DFT-PBE predicts that Ga5AlPAs5 (P3m1) (+1.5% uniaxial strain along [1-100]) has a computed minimum direct band gap of 0.376 eV.
DFT-HSE06 predicts that cubic lead(II) titanate has a computed minimum direct band gap of 2.776 eV.
DFT-HSE06 gives Zr3TiO8 (zirconium titanium oxide) (Amm2, orthorhombic) a computed minimum direct band gap of 4.456 eV.
HSEsol predicts that Ba2Mn2OSe2F2 (I4/mmm, tetragonal) (ferromagnetic (101) sheets with alternating magnetization) has a computed minimum direct band gap of 2.949 eV and a highest spin moment of any atom of 4.454 μB.
HSE06@PBE gives a sheet of Ge4SSeTe2 (+1% biaxial strain in its plane) a computed minimum direct band gap of 0.990 eV.
r²SCANh predicts that Ga2InB3N6 (R3, rhombohedral) (P = 3 GPa) has a computed minimum direct band gap of 2.995 eV.
In the lab, unstrained AlN (wurtzite, P63mc) shows a band gap of 6.1 eV (0 K). GW (G0W0@PBE) predicts that aluminium nitride (AlN) (uniaxial [11-20] strain of +1.5%) has a computed minimum direct band gap of 5.669 eV.
DFT (LDA) gives W2Mo2SSe7 (P3m1, trigonal) (-2.4% biaxial strain in (0001), no Poisson relaxation) a computed minimum direct band gap of 1.116 eV.
DFT-PBEsol gives Fe2Si3 (P-4c2) (+0.75% uniaxial strain along [100]) a computed minimum direct band gap of 0.209 eV.
Experiment gives Ga3AlN4 (alloy, P63mc) a band gap of 3.95 eV (film, 106 nm, 300 K, spectroscopic ellipsometry). PBE0@PBE predicts that Ga3AlN4 (gallium aluminum nitride) (Cm, monoclinic) (Cm ordered phase, 29% dissimilar pairs) has a computed minimum direct band gap of 3.939 eV.
When unstrained TiO2 (anatase, I41/amd) is measured, the smallest direct gap is 3.5 eV. rev-vdW-DF2 gives anatase titanium(IV) oxide (I41/amd, tetragonal) (uniaxial [001] strain of +2.4%) a computed minimum direct band gap of 2.417 eV.
DFT-PBE predicts that Zn2Sc2O5 (P63/mmc) (-1.5% biaxial strain in the (11-20) plane) has a computed minimum direct band gap of 2.458 eV.
DFT-HSE06 predicts that Y2AlGaN4 (yttrium aluminum gallium nitride) (R3m, rhombohedral) (fixed Y2ScGaN4 cell) has a computed minimum direct band gap of 2.288 eV.
In the lab, unstrained MoWSe4 (alloy, P63/mmc) shows a smallest direct gap of 1.56 eV (optical absorption at room temperature). HSE06@PBE predicts that MoWSe4 (molybdenum tungsten selenide) (P-3m1, trigonal) (uniaxial [11-20] strain of -1.2%) has a computed minimum direct band gap of 2.013 eV.
DFT-PBEsol predicts that Tl2LaLuS4 (C2/m) (on the lattice of Cs2LaLuS4) has a computed minimum direct band gap of 1.901 eV.
DFT-PBE predicts that MoWSSe3 (P3m1, trigonal) (uniaxial ε_[0001] = +3%, ε_⊥ = 0) has a computed minimum direct band gap of 0.917 eV.
DFT-PBE predicts that KLiNb2O6 (potassium lithium niobium oxide) (R3m, rhombohedral) (-0.8% isotropic strain within the (0001) plane) has a computed minimum direct band gap of 2.122 eV.
DFT (LDA) gives Zr2Br5Cl3 (P1, triclinic) (-2.4% isotropic strain within the (010) plane) a computed minimum direct band gap of 2.516 eV.
GLLB-SC predicts that SnF2 (P41212) (+1.6% uniaxial strain along [100]) has a computed minimum direct band gap of 5.995 eV.
DFT-r2SCAN predicts that GaAl4As5 (Cm) has a computed minimum direct band gap of 2.209 eV.
rev-vdW-DF2 gives Ge4SSe3 (P21, monoclinic) (uniaxial ε_[010] = +2.4%, ε_⊥ = 0) a computed minimum direct band gap of 1.076 eV.
HSE03 predicts that Mg2Cd3O5 (magnesium cadmium oxide) (Imm2, orthorhombic) has a computed minimum direct band gap of 1.693 eV.
Experimentally, PbTe (Fm-3m) has a smallest direct gap of 0.32 eV (rocksalt, 300 K). HSE03 gives rock-salt lead monotelluride a computed minimum direct band gap of 1.084 eV.
Experimentally, Zn0.6Mg0.4O (alloy, wurtzite, P63mc) has an optical gap of 4.35 eV (film, 298 K, direct-gap plot, excitonic edge, barrier layer, optical transmittance). DFT-HSE06 predicts that Mg2Zn3O5 (magnesium zinc oxide) (Imm2, orthorhombic) has a computed minimum direct band gap of 3.142 eV.